TaVSn2 (space group I4mm, no. 107) was studied in HSE06, where its average volume per atom equals 21 A^3/atom.

Within HSE06, TaIrPtAl (space group R3m, no. 160) (remark: doubtful: it relaxed to a cell whose proportions differ from the given one's by over 8%) is found to have an average volume per atom of 16 A^3/atom.

Within GFN1-xTB (tight binding), Ga4As2BiP (space group I-4, no. 82) (-0.8% (110) biaxial strain) is found to have an average volume per atom of 26 A^3/atom.

LuH2Se2Cl (space group P2_1/m, no. 11) was studied in r²SCAN, where its average volume per atom equals 20 A^3/atom.

In the lab, VNi3 (I4/mmm) shows a volume of 11.14 Å³/atom (diffraction). Within PET-OMat-S (machine-learned potential), VNi3 (space group Fmmm, no. 69) is found to have an average volume per atom of 11 A^3/atom.

Within r²SCAN+D4, Ga7P6Sb (space group R3m, no. 160) is found to have an average volume per atom of 21 A^3/atom.

Within optB88-vdW, AgCN (space group P6mm) is found to have an average volume per atom of 17 A^3/atom.

Within r²SCAN, Au2SnGeTe4 (space group Fmm2) is found to have an average volume per atom of 32 A^3/atom.

La2MnO4 (space group I4/mmm) was studied in PET-OMat-S (machine-learned potential) (remark: not the ground state), where its average volume per atom equals 15 A^3/atom.

Within LAK, ScSbO3 (space group R3m) is found to have an average volume per atom of 15 A^3/atom.

Within PET-OMat-S (machine-learned potential), NaRhTe2 (space group P-3m1, no. 164) is found to have an average volume per atom of 26 A^3/atom.

CoGe2Al6 (space group P-62m, no. 189) was studied in BEEF-vdW, where its average volume per atom equals 16 A^3/atom.

Within BLYP, MgPbZnSe3 (space group P3m1) is found to have an average volume per atom of 31 A^3/atom.

Within PET-OMat-S (machine-learned potential), LuZr3 (space group P-6m2, no. 187) is found to have an average volume per atom of 25 A^3/atom.

Within HSEsol, Fe2Ni3Pt (space group P4/mmm, no. 123) (remark: doubtful: it relaxed to a cell whose proportions differ from the given one's by over 8%) is found to have an average volume per atom of 12 A^3/atom.

VIrPd (space group P6_3/mmc, no. 194) was studied in PBEsol, where its average volume per atom equals 14 A^3/atom.

CeCoIrGe2 (space group I-4m2, no. 119) was studied in PBEsol, where its average volume per atom equals 17 A^3/atom.

TiTa2W3 (space group P4/mmm, no. 123) was studied in HSE06, where its average volume per atom equals 16 A^3/atom.

Within PBEsol, BaSeI (space group Immm, no. 71) is found to have an average volume per atom of 39 A^3/atom.

Sc4IrPd3 (space group P4/mmm, no. 123) was studied in PBEsol, where its average volume per atom equals 17 A^3/atom.

LiCa2AgBr6 (space group R3, no. 146) (ε_[1-100] = +3%, uniaxial) was studied in HSE06, where its average volume per atom equals 30 A^3/atom.

Within LDA, TeSbBr (space group P3m1, no. 156) is found to have an average volume per atom of 31 A^3/atom.

Measurements on MgS (Fm-3m) find a volume of 17.61 Å³/atom (diffraction). rock-salt MgS (space group Fm-3m) was studied in PBEsol, where its average volume per atom equals 17 A^3/atom.

Within PBEsol, Pd3Ni3GeSi2 (space group P-6, no. 174) is found to have an average volume per atom of 13 A^3/atom.

Nb7Pt (space group I4/mmm) was studied in r²SCAN+SOC, where its average volume per atom equals 18 A^3/atom.

Hf2ZrTiO8 (space group Cmm2, no. 35) was studied in MS-PBEl, where its average volume per atom equals 12 A^3/atom.

Within optB88-vdW, CaPd2Sn (space group C2/m, no. 12) is found to have an average volume per atom of 21 A^3/atom.

Within AM05, CdAs2 (space group I4122) (at 3 GPa) is found to have an average volume per atom of 23 A^3/atom.

Cu4SnGeS6 (space group Cm, no. 8) (+1% (100) biaxial strain) was studied in r²SCAN, where its average volume per atom equals 19 A^3/atom.

Within PBEsol, Ta2FeCoCu4 (space group Cmmm, no. 65) is found to have an average volume per atom of 12 A^3/atom.

Within PET-OMat-S (machine-learned potential), BaPt2As (space group I-42d, no. 122) (under an applied pressure of 1.5 GPa) is found to have an average volume per atom of 28 A^3/atom.

Within HSE06+D3(BJ), ZrTiSnS6 (space group P3m1, no. 156) is found to have an average volume per atom of 20 A^3/atom.